DFT-r2SCAN gives LiFe4HfN5 (Cm) a max. atomic moment of 3.21 μ_B and a spontaneous magnetization of 0.00 T. DFT-PBEsol gives ScHf2TiN5 (Cm) a theoretical density of 8.00 g/cm^3. DFT-r2SCAN gives NaBeP (P-6m2) a ΔHf of -0.6 eV/atom. DFT-r2SCAN predicts that Mn2Ni2GeAs (P-6m2) has a max. atomic moment of 3.79 μ_B, a spontaneous magnetization of 0.00 T, an unsigned degree of spin polarisation at EF of 0.0 % and a lowest energy among non-FM spin configurations, referenced to FM of -37 meV per magnetic atom. a learned potential, which relaxed it where DFT didn't gives Li2VPO4F2 (P-1) a MLFF-relaxed volume of 9.55 Å³/atom, a MLFF formation energy at the MLFF-optimized geometry of -2.831 eV/atom and a ML-predicted energy above hull at the ML-relaxed geometry of 31 meV per atom. DFT-PBE predicts that NaAlH4 (P-43m) has a theoretical density of 1.03 g/cm^3, an E_hull (compound itself excluded from the hull) of 49 meV per atom and an E_coh per atom of 2.35 eV/atom. In the lab, NaAlH4 (phase not stated) shows a density of 1.28 g/cm³ (experimental density, tetragonal). DFT-r2SCAN gives SrMgVN3 (P21/c) a theoretical density of 3.97 g/cm^3, an E_hull (compound itself excluded from the hull) of 30 meV per atom and an E_coh per atom of 4.98 eV/atom. DFT-PBE gives BeWO4 (I41/amd) a ΔHf of -2.2 eV/atom. a study of an altermagnet's splitting in HSE06 (with r2SCAN+U's k-mesh correction) predicts that alpha-Cu2V2O7 (remark: from a coarse k-mesh) has a HSE06-calculated average altermagnetic (AM) splitting of opposite-spin bands of 0.016 eV. DFT-r2SCAN predicts that LiCaVO4 (Ima2) has a calculated energy gap of 3.8 eV. DFT-r2SCAN gives Ag2BiO3 (Pnn2) a ΔHf of -0.6 eV/atom. r2SCAN+U with independent particles and r2SCAN+U's gap, at 589 nm predicts that LiMnVO4 (Cmcm) (gap: own, wavelength: 589, thickness: 500) has a sub-direct-gap refractive index n(589 nm) of 2.42 and a double refraction at 589 nm (if that is longer than the direct-gap wavelength) of 0.173. DFT-r2SCAN gives SrLa2Ni3Sn3 (C2/m) a mean atomic volume of 24 Å³/atom. DFT-PBE predicts that BeHF3 (Pnma) has a theoretical density of 2.31 g/cm^3, an E_hull (compound itself excluded from the hull) of 53 meV per atom and an E_coh per atom of 4.41 eV/atom. DFT (LDA) predicts that KBaNb2Se6 (Cm) has a ΔHf of -1.2 eV/atom. DFT-r2SCAN gives La2Zn17 (R-3m) a ΔHf of -0.3 eV/atom. In experiments on it, the formation enthalpy is -473 kJ/mol, or -0.258 eV per atom (give or take 0.036, at 298 K, by solution calorimetry in tin). r2SCAN+rVV10 predicts that vacancy-ordered double perovskite Rb2ZrCl6 has a shear modulus of elasticity of 10 GPa and a Young's modulus E of 24 GPa. r2SCAN+rVV10 gives Si4B28O29S14 (P1) a theoretical density of 2.37 g/cm^3, an E_hull (compound itself excluded from the hull) of 50 meV per atom and an E_coh per atom of 6.11 eV/atom. r2SCAN+rVV10 predicts that Li3PaSe4 (P2/c) has a theoretical density of 5.41 g/cm^3, an E_hull (compound itself excluded from the hull) of -53 meV per atom and an E_coh per atom of 4.32 eV/atom. r2SCAN+rVV10 predicts that Hg2CdTe3 (R3m) has a magnetization M of 0.0 Bohr magnetons per atom. r2SCAN with independent particles and G0W0's gap, at long wavelengths gives Ba2AlH7 (C2/c) (gap: G0W0, wavelength: 589, thickness: 500) a zero-frequency IPA refractive index n(0) of 1.88 and a long-wavelength birefringence in the independent-particle approximation of 0.029. DFT-r2SCAN gives Pd4Al3Si (R3) a compression modulus of 170 GPa. DFT-r2SCAN predicts that BeSiS3 (C2221) has a ΔHf of -0.9 eV/atom. r2SCAN+rVV10 gives Pb2ZrO4 (I4/mmm) a ΔHf of -2.3 eV/atom.